{"compound": "Sn2Ag4Se3STe2", "space_group": "P1", "method": "HSE", "mean atomic volume [Å3/atom]": 29.4}
{"compound": "K2PoI6", "space_group": "I4/m", "method": "vdW-DF", "m_e* [m_0]": 0.70}
{"compound": "stishovite (silica)", "space_group": "P4_2/mnm", "method": "LDA", "mean atomic volume [Å3/atom]": 7.6, "experiment": "volume 7.79 Å³/atom (diffraction)"}
{"compound": "nickel germanide (Ni3Ge)", "space_group": "P6_3/mmc", "system": "on the lattice of Ni3Sn", "method": "HSE", "D(E) averaged from about 0.2 eV below to about 0.2 eV above E_F [states/eV per atom]": 0.351}
{"compound": "lutetium aluminum gallium nitride (LuAl2Ga2N5)", "space_group": "R3m", "method": "GGA-PBEsol", "ΔE_f [eV atom⁻¹]": -1.03}
{"compound": "HgZn2CdSe3Te", "space_group": "Cm", "method": "GGA-PBEsol", "mean atomic volume [Å3/atom]": 26.7}
{"compound": "intermetallic Sr2AuIn3", "space_group": "Cm", "method": "r²SCAN", "mean atomic volume [Å3/atom]": 28.1}
{"compound": "NbVFe", "space_group": "Imma", "system": "+2.4% biaxial strain in the (010) plane", "method": "BLYP", "D(E) averaged from about 0.2 eV below to about 0.2 eV above E_F [states/eV per atom]": 1.310, "DOS spin polarization near E_F [%]": 3.26, "maximum local spin moment [μ_B]": 0.841}
{"compound": "W6RhNi", "space_group": "Pm-3", "method": "MACE-MPA-0 (machine-learned potential)", "G_VRH [GPa]": 105.3, "VRH-averaged elastic modulus E [GPa]": 281.5, "second-order elastic constant C11 [GPa]": 466.8, "second-order elastic constant C12 [GPa]": 195.8, "second-order elastic constant C44 [GPa]": 88.96, "Hill-averaged Poisson ratio": 0.336}
{"compound": "Heusler AlCu2Ti", "system": "+2% biaxial strain in the (110) plane", "method": "HSE", "computed band gap [eV]": 0.00}
{"compound": "RbCsH2I4", "space_group": "I422", "method": "r²SCAN", "remark": "doubtful: two programs disagree under PBEsol; without LO-TO splitting", "highest optical phonon frequency at Γ [cm^-1]": 758}
{"compound": "In2SSe2", "space_group": "Imm2", "method": "TASK", "m_e* [m_0]": 0.24}
{"compound": "Fe2Co2Al", "space_group": "R-3m", "method": "EAM (force field)", "mean atomic volume [Å3/atom]": 12.1}
{"compound": "HgMn4SeTe4", "space_group": "I-4", "method": "HSE", "remark": "not the ground state", "mean atomic volume [Å3/atom]": 31.9}
{"compound": "intermetallic W2RuAl", "space_group": "Cmmm", "method": "r²SCAN", "remark": "doubtful", "average v_F [10⁵ m/s]": 3.900}
{"compound": "Na2SiP2", "space_group": "Ibam", "method": "MACE-MPA-0 (machine-learned potential)", "G_VRH [GPa]": 11.98, "VRH-averaged elastic modulus E [GPa]": 32.12, "Hill-averaged Poisson ratio": 0.341, "speed of sound (longitudinal, polycrystalline) [km s⁻¹]": 4.922, "v_t (polycrystal) [km s⁻¹]": 2.418, "θ_D^el [K]": 288.3}
{"compound": "Mg2SiO4", "space_group": "Fd-3m", "system": "-3.6% biaxial strain in the (001) plane", "method": "r2SCAN+D3(BJ)", "strain energy [meV atom⁻¹]": 32.95, "avg. in-plane stress (+ = tension) [GPa]": -16.94}
{"compound": "intermetallic Rh7Ga", "space_group": "Fm-3m", "system": "+2.4% uniaxial strain along [001]", "method": "r²SCAN", "computed band gap [eV]": 0.00}
{"compound": "YHfZr", "space_group": "P3m1", "method": "SevenNet-l3i5 (machine-learned potential)", "bulk modulus K [GPa]": 75}
{"compound": "intermetallic CaAg", "space_group": "Cmcm", "method": "optB88-vdW", "D(E) averaged from about 0.2 eV below to about 0.2 eV above E_F [states/eV per atom]": 0.593, "average v_F [10⁵ m/s]": 5.077}
{"compound": "calcium nickel germanide (CaNiGe)", "space_group": "P4/nmm", "method": "GGA-PBEsol", "ρ_ab (phonon-limited, 300 K) [μΩ cm]": 24.91, "phonon-limited resistivity along the c axis at room temperature [μΩ cm]": 55.26, "EPC constant λ": 0.456, "300 K electron mean free path [nm]": 4.668}
{"compound": "Hg2Zn2Se2STe", "space_group": "Pm", "method": "r2SCAN+D4", "remark": "doubtful: it includes the strain energy of another functional's geometry", "formation energy referenced to the Pm phases of Hg4Se2STe and Zn4Se2STe [meV atom⁻¹]": 7.990}
{"compound": "WGeSi", "space_group": "F222", "method": "SevenNet-l3i5 (machine-learned potential)", "remark": "doubtful: it relaxed to a cell whose proportions differ from the given one's by over 8%; without LO-TO splitting", "highest optical phonon frequency at Γ [cm^-1]": 359}
{"compound": "cesium hexachloroantimonate", "space_group": "R-3", "system": "+2.4% biaxial strain in the (0001) plane", "method": "r²SCAN", "lattice parameter a [angstrom]": 9.973, "unit-cell parameter c [angstrom]": 8.934, "crystallographic density D_x [g/cm³]": 3.026, "⟨d_NN⟩ [angstrom]": 2.552, "minimum distance from Cl to its nearest neighbors [angstrom]": 2.397, "distance from Cl to its farthest first-shell neighbor [angstrom]": 2.397}
{"compound": "LiSbSe2", "space_group": "R-3m", "method": "PET-OMat-S+D3(BJ) (machine-learned potential)", "lowest zone-center optical phonon frequency (negative if imaginary) [cm^-1]": 58.49}
{"compound": "Zr2ZnAl", "space_group": "P4/mmm", "method": "r²SCAN", "D(E) averaged from about 0.2 eV below to about 0.2 eV above E_F [states/eV per atom]": 0.786, "average v_F [10⁵ m/s]": 3.438, "intraband plasma frequency ω_p (isotropic average) [eV]": 4.156, "ω_p (basal plane) [eV]": 4.745, "bare c-axis plasma frequency ω_p,c [eV]": 2.606, "direction-averaged resistivity scaling figure of merit (ρ_0λ) [10⁻¹⁶ Ω m²]": 11.78}
{"compound": "BiSbTe2Br2", "space_group": "Pm", "method": "r2SCAN+D3(BJ)", "crystallographic density D_x [g/cm³]": 5.883, "⟨d_NN⟩ [angstrom]": 2.972, "average distance from Sb to its 6 nearest neighbors [angstrom]": 3.037, "average distance from Bi to its 6 nearest neighbors [angstrom]": 3.038}
{"compound": "potassium nickel chloride (K2NiCl4)", "space_group": "P4/mmm", "method": "HSEsol", "computed lowest direct bandgap [eV]": 3.380}
{"compound": "RuPSe", "space_group": "P2_1/c", "system": "at 6 GPa", "method": "HSE", "computed band gap [eV]": 0.97}
{"compound": "Cd2InTlF4Cl2", "space_group": "I4mm", "system": "at 1 GPa", "method": "DD-r2SCANH", "computed lowest direct bandgap [eV]": 4.396}
{"compound": "intermetallic TaPt5", "space_group": "Cmmm", "system": "at 2 GPa", "method": "rVV10", "D(E) averaged from about 0.2 eV below to about 0.2 eV above E_F [states/eV per atom]": 0.750}
{"compound": "zinc-blende SiGe", "space_group": "F-43m", "method": "LDA", "mean atomic volume [Å3/atom]": 21.2}